crystal	symmetry	measured	functional	compression modulus [GPa]
cubic SrCaTiNbO6	F-43m	-	DFT (r2SCAN)	176
Sc3CoGa5	Amm2	-	DFT (r2SCAN)	97
HfZn2Ga	P4/mmm	-	r2SCAN+rVV10	122
mullite-type Bi2Al4O9	-	bulk modulus 122 GPa (synchrotron powder XRD in diamond anvil cell)	r2SCAN+rVV10	127